Computed values

In the lab, KCdF3 (Pnma) at ambient pressure shows a volume of 16.13 Å³/atom (diffraction). cubic KCdF₃ (pressurized to 1.5 GPa) was studied in SevenNet-0 (machine-learned potential), where its mean atomic volume equals 17.4 Å3/atom.
In the lab, Ag (Fm-3m) shows a volume of 17.05 Å³/atom (293 K, diffraction). Within DFT-PBE, body-centered cubic Ag (remark: doubtful) is found to have a mean atomic volume of 18.0 Å3/atom.
monoclinic ordered Mg₀.₄Cd₀.₆S₀.₂Te₀.₈ [Cm, monoclinic] was studied in DFT-PBE, where its computed minimum direct band gap equals 1.116 eV.
Within DFT-PBEsol, tetragonal ordered AlP₀.₄As₀.₆ [I-4m2, tetragonal] is found to have a softest optical mode frequency at q = 0 (negative if unstable) of 74.35 cm-1, an average high-frequency dielectric constant of 9.035 and a static refractive index n(0) averaged over directions of 3.006.
Within GFN1-xTB (tight binding), monoclinic TiRu₃O₈ [P2/m, monoclinic] (-1% (001) biaxial strain) is found to have a mean atomic volume of 10.1 Å3/atom.
monoclinic Pb₇SSe₃Te₃ [Cm, monoclinic] was studied in PET-OMat-S (machine-learned potential), where its enthalpy of formation equals -0.48 eV/atom.
As measured, CrTe (P63/mmc) has a saturation moment per atom of 1.25 μB. NiAs-type CrTe was studied in SCAN, where its magnetic moment per atom equals 2.00 Bohr magnetons per atom.
Within DFT-PBE, an atomically thin sheet of YInS₂Cl₂ is found to have an average electron effective mass of 0.58 m0.
Within DFT-PBE, tetragonal AuGaTe₂ [P4/nmm, tetragonal] is found to have a length of lattice vector a of 4.137 Å, a lattice parameter c of 11.62 Å, a density ρ of 8.716 g cm⁻³, a mean NN distance of 2.888 Å, a smallest first-neighbour distance of gallium of 2.873 Å and a first-shell Ga bond distance (max.) of 2.925 Å.
tetragonal MnPt₄Ni₃ [P4mm, tetragonal] was studied in DFT (r2SCAN), where its magnetic moment per atom equals 0.96 Bohr magnetons per atom.
Within PET-OMat-S (machine-learned potential), Sc2FeAlO6 [Fm-3m] (remark: without LO-TO splitting) is found to have an ω_max(Γ) of 952 cm-1.
Within PET-MAD-S 1.6 (machine-learned potential), orthorhombic ordered PbZr₀.₅Ti₀.₅O₃ [Pmm2, orthorhombic] (-1.2% (010) biaxial strain) is found to have a mean atomic volume of 13.6 Å3/atom.
orthorhombic Ba₂SrTi₃O₉ [Pmm2, orthorhombic] (+1% [010] uniaxial strain) was studied in DFT (r2SCAN), where its computed minimum direct band gap equals 2.671 eV.
Within DFT (r2SCAN), trigonal RhPt₂ [P-3m1, trigonal] (+1.5% (0001) biaxial strain) is found to have a computed bandgap of 0.00 eV.
Within DFT-PBE, orthorhombic YReOs₂Si₂ [Cmmm, orthorhombic] (pressurized to 6 GPa) is found to have an average DOS within approximately ±0.2 eV of the Fermi level of 0.691 states/eV per atom.
When NaYbS2 (R-3m) is measured, the volume is 22.07 Å³/atom (diffraction). Within DFT-PBEsol, rhombohedral NaYbS₂ [R-3m, rhombohedral] is found to have a mean atomic volume of 21.3 Å3/atom.